First-principles data

monoclinic KLiBe2P2 (space group C2/m, monoclinic) by HSE06 hybrid DFT -> computed E_gap 2.12 eV
orthorhombic CaRh2Sn2 (space group Fmmm, orthorhombic) by HSE06 hybrid DFT -> computed E_gap 0.00 eV
orthorhombic FeNbO4 (iron orthoniobate) (space group Pnc2, orthorhombic) by evGW@r2SCAN (remark: not the ground state) -> computed E_gap 4.35 eV; vs measured: FeNbO4 (alloy, Pbcn): band gap 2.08 eV (photoelectrochemical spectral response)
cubic BaCa (space group Fd-3m, cubic) by HSE06 hybrid DFT -> computed E_gap 0.00 eV
monoclinic AuNO2F6 (space group P2/m, monoclinic), at 0.5 GPa by HSE06+D3(BJ) -> computed E_gap 4.33 eV
trigonal SrMn2Cl6 (space group P-31m, trigonal) by r2SCAN0 -> computed E_gap 6.57 eV
Ti4CuHg3 (space group I4/mmm) by HSE06 hybrid DFT -> computed E_gap 0.00 eV
tetragonal Mg2SiO4 (magnesium orthosilicate) (space group I-42d, tetragonal) by DD-r2SCANH -> computed E_gap 8.71 eV; vs measured: Mg2SiO4 (forsterite, Pnma): band gap 8.4 eV (single crystal)
rhombohedral Cd4ZnSeTe4 (space group R3m, rhombohedral) by r2SCAN meta-GGA -> computed E_gap 0.88 eV
rhombohedral Be2Cd2S3Te (space group R3m, rhombohedral) by r2SCAN meta-GGA -> computed E_gap 1.48 eV
tetragonal CuRh2Zn (space group I-4m2, tetragonal) by HISS -> computed E_gap 0.00 eV
monoclinic GaScIn2N4 (space group Cm, monoclinic) by MS-B86bl -> computed E_gap 1.20 eV